## beta-molybdenum disilicide
PBEsol results
G_Hill: 159.0 GPa
VRH-averaged elastic modulus E: 385.0 GPa
elastic stiffness coefficient c11: 435.5 GPa
elastic stiffness coefficient c12: 80.56 GPa
elastic stiffness coefficient c13: 130.8 GPa
elastic stiffness coefficient c33: 442.2 GPa
observed: MoSi2 (I4/mmm): Young's modulus = 407 GPa; MoSi2 (tetragonal, I4/mmm): shear modulus = 162.9 GPa (298 K, about 95% dense, 5.966 g/cc)

## Sc2InN3 in I4/mmm
PBE results
G_Hill: 122.3 GPa
VRH-averaged elastic modulus E: 300.3 GPa
elastic stiffness coefficient c11: 372.6 GPa
elastic stiffness coefficient c12: 69.67 GPa
elastic stiffness coefficient c13: 116.7 GPa

## Al2NP in P3m1, #156
PET-OMat-S (machine-learned potential) results
G_Hill: 59.95 GPa
VRH-averaged elastic modulus E: 152.7 GPa
elastic stiffness coefficient c11: 183.4 GPa
elastic stiffness coefficient c12: 61.15 GPa
elastic stiffness coefficient c13: 72.43 GPa
elastic stiffness coefficient c33: 245.7 GPa

## cadmium nickel oxide CdNiO2 in R-3m, #166
PET-OMat-S (machine-learned potential) results
G_Hill: 64.41 GPa
VRH-averaged elastic modulus E: 169.9 GPa
elastic stiffness coefficient c11: 248.1 GPa
elastic stiffness coefficient c12: 114.3 GPa
elastic stiffness coefficient c13: 107.1 GPa
elastic stiffness coefficient c33: 255.9 GPa

## zinc-blende magnesium selenide in F-43m, #216
PET-MAD-S 1.6 (machine-learned potential) results
G_Hill: 17.41 GPa
VRH-averaged elastic modulus E: 46.50 GPa
E − EWZ: 2.00 meV per atom
ν_VRH: 0.336
isotropic aggregate VP: 4.653 km/s
polycrystalline transverse sound velocity: 2.315 km/s

## ordered Na0.8Li0.2Br in I4/mmm, #139
PBE results
G_Hill: 11.78 GPa
VRH-averaged elastic modulus E: 29.58 GPa
elastic stiffness coefficient c11: 34.80 GPa
elastic stiffness coefficient c12: 14.09 GPa
elastic stiffness coefficient c13: 10.98 GPa

## intermetallic MnFePtPd9 in P3m1, #156
PET-OMat-S (machine-learned potential) results
G_Hill: 55.05 GPa
VRH-averaged elastic modulus E: 147.1 GPa
elastic stiffness coefficient c11: 245.4 GPa
elastic stiffness coefficient c12: 111.9 GPa
elastic stiffness coefficient c13: 94.45 GPa
elastic stiffness coefficient c33: 253.8 GPa

## wurtzite mercuric telluride in P6_3mc, #186, same cell size and shape as CdTe
PBEsol results
G_Hill: 13.35 GPa
VRH-averaged elastic modulus E: 36.53 GPa
elastic stiffness coefficient c11: 65.05 GPa
elastic stiffness coefficient c12: 40.37 GPa
elastic stiffness coefficient c13: 31.94 GPa
elastic stiffness coefficient c33: 77.41 GPa
observed: unstrained HgTe (F-43m): shear modulus = 14.7 GPa, Young's modulus = 39.4 GPa (290 K, Hill average from single-crystal stiffnesses)

## ordered Si0.5Ge0.5 in P3m1, #156
GFN1-xTB (tight binding) results
G_Hill: 37.35 GPa
VRH-averaged elastic modulus E: 96.36 GPa
elastic stiffness coefficient c11: 133.2 GPa
elastic stiffness coefficient c12: 54.69 GPa
elastic stiffness coefficient c13: 40.76 GPa

## KYSi2O6 in P4/mmm, #123, at a pressure of 4 GPa
PBEsol results
G_Hill: 167.4 GPa
VRH-averaged elastic modulus E: 410.0 GPa
elastic stiffness coefficient c11: 386.1 GPa
elastic stiffness coefficient c12: 163.1 GPa
elastic stiffness coefficient c13: 179.6 GPa

## ordered In0.2Al0.8P in R3m, #160
SevenNet-l3i5 (machine-learned potential) results
G_Hill: 38.28 GPa
VRH-averaged elastic modulus E: 98.03 GPa
elastic stiffness coefficient c11: 131.7 GPa
elastic stiffness coefficient c12: 47.49 GPa
elastic stiffness coefficient c13: 39.51 GPa
elastic stiffness coefficient c33: 153.6 GPa

## calcium antimonide Ca2Sb in I4/mmm, #139, same cell size and shape as Ca2Bi
PBE results
remark: doubtful
G_Hill: 22.99 GPa
VRH-averaged elastic modulus E: 54.25 GPa
elastic stiffness coefficient c11: 52.09 GPa
elastic stiffness coefficient c12: 11.43 GPa
elastic stiffness coefficient c13: 14.06 GPa
elastic stiffness coefficient c33: 75.05 GPa

## Ga3Al3P5As in Pmm2, #25
GFN1-xTB (tight binding) results
G_Hill: 33.82 GPa
VRH-averaged elastic modulus E: 85.47 GPa
ν_VRH: 0.263
empirically estimated Vickers hardness: 5.107 GPa
isotropic aggregate VP: 5.678 km/s
polycrystalline transverse sound velocity: 3.218 km/s

## Zr2TiSiO8 in I-4m2, #119
rigid-ion Morse (force field) results
G_Hill: 83.20 GPa
VRH-averaged elastic modulus E: 222.9 GPa
elastic stiffness coefficient c11: 433.3 GPa
elastic stiffness coefficient c12: 152.2 GPa
elastic stiffness coefficient c13: 126.5 GPa
elastic stiffness coefficient c33: 407.2 GPa

## lead calcium titanium oxide PbCaTi2O6 in P4/mmm, #123
LDA results
G_Hill: 109.8 GPa
VRH-averaged elastic modulus E: 279.5 GPa
elastic stiffness coefficient c11: 371.5 GPa
elastic stiffness coefficient c12: 124.2 GPa
elastic stiffness coefficient c13: 121.2 GPa

## intermetallic CoCu in R-3m, #166
MEAM (force field) results
G_Hill: 67.05 GPa
VRH-averaged elastic modulus E: 180.7 GPa
energy relative to the C2/m phase: -29.16 meV per atom
ν_VRH: 0.347
isotropic aggregate VP: 5.719 km/s
polycrystalline transverse sound velocity: 2.766 km/s